Task: estimate the GGA-PBEsol result for rhombohedral VGe2Bi (space group R3m, No. 160).
Answer: net moment 0.38 μB/atom

Task: estimate the PBE+D3(BJ) result for a freestanding sheet of AsSbSTe2 (-1.5% in-plane biaxial strain).
Answer: hole mass (harmonic mean over directions) 0.219 m_e, energy relative to the unstrained cell 3.557 meV/atom and mean in-plane stress, positive in tension -1.482 N/m

Q: What does MACE-MPA-0 (machine-learned potential) give for trigonal Nb3VHf2N6 (space group P3m1, No. 156)?
A: The shear modulus (Hill average) is 91.43 GPa, the Young's modulus (Hill average) is 245.9 GPa, the elastic constant C11 is 386.1 GPa, the elastic constant C12 is 191.2 GPa, the elastic constant C13 is 223.2 GPa and the elastic constant C33 is 329.6 GPa.

Task: estimate the GGA-PBEsol result for Hf2Ti2C3N (space group R3m).
Answer: energy of formation -1.28 eV/atom

Task: estimate the Stillinger-Weber (force field) result for CdHgZn2Se4 (space group P3m1).
Answer: lowest optical phonon at the zone centre (negative if imaginary) 41.19 cm⁻¹

Task: estimate the DFT-LDA result for rhombohedral In7Ni4Sb (space group R3m, No. 160) (biaxial ε_∥ = +2.4%, (0001) plane).
Answer: volume 19.2 Å³/atom

Task: estimate the GGA-PBEsol result for monoclinic NiPdSi2 (space group P21/m, No. 11).
Answer: density of states within about 0.2 eV of the Fermi level 0.354 states/eV per atom

Q: What does GGA-PBE give for monoclinic Pd2GeBi (space group Cm, No. 8) (-1% [100] uniaxial strain)?
A: The density of states within about 0.2 eV of the Fermi level is 0.353 states/eV per atom, the energy relative to the unstrained cell is 0.364 meV/atom and the uniaxial stress, positive in tension is -0.567 GPa.

Task: estimate the r²SCAN result for orthorhombic BiTlO3 (space group Pbcm, No. 57).
Answer: theoretical smallest direct gap 0.599 eV

Task: estimate the GGA-PBEsol result for AlGa2N3 (space group Imm2) (+0.5% biaxial strain in the (001) plane).
Answer: longest distance from Ga to its first shell of neighbours 1.958 Å and strain normal to the (001) plane -0.554 %

Q: What does r²SCAN give for orthorhombic Sc2Se3 (space group Pnma, No. 62) (ε_biax = +2% in the (100) plane, all other strains zero)?
A: The mean electron mass is 0.67 m_e.

Task: estimate the RPBE result for CaBi2SnO6 (space group R-3) (remark: doubtful: it includes the strain energy of another functional's geometry).
Answer: energy of formation -1.51 eV/atom

Task: estimate the GGA-PBEsol result for cubic ZrBaO3 (biaxial ε_∥ = -0.75%, (001) plane).
Answer: volume 14.7 Å³/atom
Experimentally, unstrained ZrBaO3 (Pm-3m) has a volume of 14.73 Å³/atom (diffraction).

Task: estimate the HSE result for a freestanding sheet of Zr3S2Se4 (remark: doubtful).
Answer: electron affinity 4.91 eV

Q: What does GGA-PBEsol give for tetragonal CuCo3 (space group I4/mmm, No. 139) (biaxial ε_∥ = +0.8%, (110) plane)?
A: The volume is 10.8 Å³/atom.

Q: What does GGA-PBE give for orthorhombic MnCaBa2P3 (space group Cmce, No. 64)?
A: The largest spin moment on one atom is 2.860 μB.

Q: What does GGA-PBEsol give for monoclinic HfZrSiO6 (space group P2, No. 3) (pressure: 0.5 GPa)?
A: The volume is 20.6 Å³/atom.

Task: estimate the MACE-MPA-0 (machine-learned potential) result for cubic ordered Ba0.5Sr0.5TiO3 (space group Fm-3m, No. 225) (biaxial ε_∥ = -1.2%, (001) plane).
Answer: volume 12.5 Å³/atom

Task: estimate the PBE+U+D3(BJ)-ATM result for tetragonal Sn3ZnO4 (space group I4mm, No. 107) (+2% uniaxial deformation along [001], cell otherwise fixed) (remark: doubtful: the k-points may have missed a band edge, or a crossing of bands).
Answer: theoretical smallest direct gap 1.987 eV

Task: estimate the GGA-PBEsol result for wurtzite MgTe (space group P63mc, No. 186).
Answer: bulk modulus 36 GPa

Q: What does PBE+D3(BJ) give for ilmenite-type SnCaO3 (pressure: 3 GPa)?
A: The mean electron mass is 0.38 m_e.

Task: estimate the r2SCAN0 result for monoclinic ZrSiN2O (space group P21, No. 4).
Answer: theoretical smallest direct gap 5.610 eV

Q: What does PET-OMat-S+D3(BJ) (machine-learned potential) give for trigonal ordered ZnSe0.5Te0.5 (space group P3m1, No. 156)?
A: The lowest optical phonon at the zone centre (negative if imaginary) is 36.07 cm⁻¹.

Task: estimate the GGA-PBEsol result for AlGa3N4 (space group P3m1).
Answer: lowest optical phonon at the zone centre (negative if imaginary) 107.2 cm⁻¹